Simulation summary

Crystal  Space group  Case  Method  Remark  Result  expt.
Sr3SiS  P3m1  -  DFT (PBEsol)  -  average volume per atom 33.4 Å³ per atom  -
Zn3CdSe3Te  Cm  -  HSE06@PBE  -  computed Eg (direct) 1.214 eV  -
cubic TiBaO3  -  +1.5% uniaxial strain along [111]  DFT (PBEsol)  -  strain energy per atom 2.668 meV atom⁻¹; σ (uniaxial, tension positive) 4.519 GPa  -
GaTlTe2  -  sheet, -0.75% uniaxial strain in its plane, at right angles to a shortest lattice vector  HSE06@PBE  doubtful  E_vac − E_CBM 3.79 eV  -
Ga2YLaO6  P4/mmm  -  DFT (PBE)  -  density 6.603 g/cm3; mean nearest-neighbour (NN) spacing 2.096 Å; unit-cell parameter a 5.486 Å; c-axis lattice parameter 3.871 Å; average distance from the Ga site to its 6 nearest neighbors 1.938 Å  -
GeSi2  C2/m  -  optB86b-vdW  -  computed Eg (direct) 1.067 eV  -
ZnMg2O3  P-3m1  +0.75% biaxial strain in the (0001) plane  PET-OMat-S (machine-learned potential)  -  average volume per atom 9.9 Å³ per atom  -
CoFeSi4  P4/mmm  -  revPBE  -  DOS within ~0.4 eV of EF 0.603 states/eV per atom  -
PdRu2Si3  P4mm  -  SevenNet-l3i5 (machine-learned potential)  -  lowest optical-branch frequency at the BZ center (negative for an imaginary mode) 51.70 cm^-1  -
Ti2MoN3  I4/mmm  at 8 GPa  DFT (PBEsol)  -  volume change -2.339 %  -
SbBN2  C2/m  on the lattice of AlBN2  DFT-LDA  -  DOS within ~0.2 eV of EF 0.152 states/eV per atom  -
WGeSi  Cmcm  -  DFT (PBE)  doubtful  DOS within ~0.2 eV of EF 0.173 states/eV per atom  -
ZnTe  P6_222  -  Stillinger-Weber (force field)  doubtful: it relaxed to a cell whose proportions differ from the given one's by over 8%; without LO-TO splitting  maximum zone-center phonon frequency (no LO-TO splitting) 237 cm^-1  ZnTe (zinc blende, F-43m): highest zone-centre phonon = 177 cm⁻¹ (single crystal, 300 K, off-resonance Raman)
Zr2Ni2ZnGe  Amm2  +2% uniaxial strain along [010]  MACE-MPA-0 (machine-learned potential)  -  strain energy per atom 3.004 meV atom⁻¹; σ (uniaxial, tension positive) 3.074 GPa  -
TaNbP2  Imm2  +2% biaxial strain in the (100) plane  PET-OMat-S+D3(BJ) (machine-learned potential)  -  average volume per atom 15.9 Å³ per atom  -
La2CoO4  I4/mmm  -1% biaxial strain in the (001) plane  DFT (PBEsol)  -  unit-cell parameter a 3.729 Å; c-axis lattice parameter 12.77 Å; density 7.493 g/cm3; mean nearest-neighbour (NN) spacing 2.123 Å; distance from cobalt to the closest atom in its first coordination shell 1.865 Å; maximum first-shell bond length around cobalt 1.865 Å  -